Computed values

When SiGe (Pmma, No. 51) (+3% biaxial strain in (010), no Poisson relaxation) is calculated with MACE-MPA-0 (machine-learned potential), the lowest optical phonon frequency at Γ (imaginary shown as negative) is 108.2 cm^-1.

When ZnMgNF (P-6m2, No. 187) (-2% equibiaxial strain in (0001)) is calculated with PBEsol, the lowest optical phonon frequency at Γ (imaginary shown as negative) is 135.1 cm^-1.

When CuSrP (P6_3/mmc, No. 194) is calculated with r2SCAN, the lowest optical phonon frequency at Γ (imaginary shown as negative) is 97.42 cm^-1.

When YB6 (Pm-3m, No. 221) is calculated with LDA, the lowest optical phonon frequency at Γ (imaginary shown as negative) is 110.4 cm^-1.

When Zn2AsI (P-6m2) (at 0.5 GPa) is calculated with PBEsol, the lowest optical phonon frequency at Γ (imaginary shown as negative) is 10.91 cm^-1.

When Al3YO6 (R-3, No. 148) is calculated with MACE-MPA-0+D3(BJ) (machine-learned potential), the lowest optical phonon frequency at Γ (imaginary shown as negative) is 149.5 cm^-1.

When wurtzite InSb (P63mc) (+3% biaxial strain in the (11-20) plane, other dimensions held) is calculated with LDA, the lowest optical phonon frequency at Γ (imaginary shown as negative) is 34.39 cm^-1.

When CuAl5 (Pmmn) is calculated with PET-OMat-S (machine-learned potential), the lowest optical phonon frequency at Γ (imaginary shown as negative) is -29.32 cm^-1.

We ran PBE on PbPtBa (P-6m2, No. 187) and found that its lowest optical phonon frequency at Γ (imaginary shown as negative) is 48.30 cm^-1.

We ran PBEsol on Li3N (P6/mmm, No. 191) (+1% equibiaxial strain in (0001)) (remark: doubtful) and found that its lowest optical phonon frequency at Γ (imaginary shown as negative) is -78.94 cm^-1, its orientationally averaged electronic relative permittivity εr,∞ is 5.980 and its zero-frequency electronic refractive index (directional average) is 2.446. As measured, unstrained Li3N (P6/mmm) has a refractive index of 2.12 (at 589 nm).

We ran PET-MAD-S 1.6+D3(BJ) (machine-learned potential) on Ga4TeSe2S (P3m1, No. 156) (-4.5% biaxial strain in (0001), no Poisson relaxation) and found that its lowest optical phonon frequency at Γ (imaginary shown as negative) is 24.32 cm^-1.

We ran PBEsol on GaAl2As3 (P3m1) (+2.4% biaxial strain in the (0001) plane) and found that its lowest optical phonon frequency at Γ (imaginary shown as negative) is 58.66 cm^-1.

When Al2Ga3As3Sb2 (I-4m2, No. 119) is calculated with PBE, the lowest optical phonon frequency at Γ (imaginary shown as negative) is 50.82 cm^-1.

When 2H-GaAs (at 2 GPa) is calculated with GFN1-xTB (tight binding), the lowest optical phonon frequency at Γ (imaginary shown as negative) is 43.35 cm^-1.

When ScBN2 (P-6m2, No. 187) is calculated with PBEsol, the lowest optical phonon frequency at Γ (imaginary shown as negative) is -731.1 cm^-1.

We ran SevenNet-l3i5+D3(BJ) (machine-learned potential) on CdK2F2Br2 (P4/mmm, No. 123) and found that its lowest optical phonon frequency at Γ (imaginary shown as negative) is 46.66 cm^-1.

We ran PBE on AlLuGa2O6 (R3, No. 146) and found that its lowest optical phonon frequency at Γ (imaginary shown as negative) is 132.7 cm^-1, its orientationally averaged electronic relative permittivity εr,∞ is 4.197, its zero-frequency electronic refractive index (directional average) is 2.049 and its birefringence n∥ − n⊥ relative to the optic axis is -0.065.

When a sheet of Sn2GeSe6 (+3% biaxial strain in its plane) is calculated with PBE, the lowest optical phonon frequency at Γ (imaginary shown as negative) is 57.68 cm^-1.

We ran LDA on Al2PSb (P3m1, No. 156) (lattice parameters set to Al2AsSb values) and found that its lowest optical phonon frequency at Γ (imaginary shown as negative) is 75.21 cm^-1.

When Co3VZr2Si3 (Amm2, No. 38) is calculated with PET-OMat-S (machine-learned potential), the lowest optical phonon frequency at Γ (imaginary shown as negative) is 110.7 cm^-1.

When Li2GeWS6 (R3) is calculated with PET-OMat-S (machine-learned potential), the lowest optical phonon frequency at Γ (imaginary shown as negative) is -46.66 cm^-1.

We ran PBEsol on TaFe2 (Fd-3m) and found that its lowest optical phonon frequency at Γ (imaginary shown as negative) is 133.6 cm^-1.

We ran vdW-DF-cx on Pb3Y (Pm-3m, No. 221) and found that its lowest optical phonon frequency at Γ (imaginary shown as negative) is 66.05 cm^-1.

When Hf2MgO5 (Cmcm, No. 63) is calculated with MACE-MPA-0 (machine-learned potential), the lowest optical phonon frequency at Γ (imaginary shown as negative) is 61.39 cm^-1.

When zinc-blende GaP (F-43m) (+4.5% shear strain between [110] and [001]) is calculated with PBE+D3(BJ), the lowest optical phonon frequency at Γ (imaginary shown as negative) is 353.2 cm^-1.

When Mg4CuBi2Sb3 (Pm) is calculated with PET-OMAD-S (machine-learned potential), the lowest optical phonon frequency at Γ (imaginary shown as negative) is 13.97 cm^-1.

We ran PBEsol on TiS (P-6m2, No. 187) (+1% uniaxial deformation along [0001]) and found that its lowest optical phonon frequency at Γ (imaginary shown as negative) is 336.6 cm^-1.

When AlAs (P6_3mc, No. 186) (lattice parameters set to AlP values) is calculated with r2SCAN+D3(BJ), the lowest optical phonon frequency at Γ (imaginary shown as negative) is 59.18 cm^-1 and the orientationally averaged electronic relative permittivity εr,∞ is 7.963. As measured, unstrained AlAs (F-43m) has an electronic permittivity of 8.16.

We ran PBEsol on RuMo (P-6m2, No. 187) and found that its lowest optical phonon frequency at Γ (imaginary shown as negative) is 140.3 cm^-1.

When NiPt3GeSi3 (Pm, No. 6) is calculated with SevenNet-l3i5 (machine-learned potential), the lowest optical phonon frequency at Γ (imaginary shown as negative) is 32.78 cm^-1.

We ran PBEsol on GaSb (P4/mmm, No. 123) (at 1.5 GPa) and found that its lowest optical phonon frequency at Γ (imaginary shown as negative) is 39.26 cm^-1.

We ran PET-OMat-S (machine-learned potential) on zincblende SiC (+0.5% equibiaxial strain in (111)) and found that its lowest optical phonon frequency at Γ (imaginary shown as negative) is 767.1 cm^-1.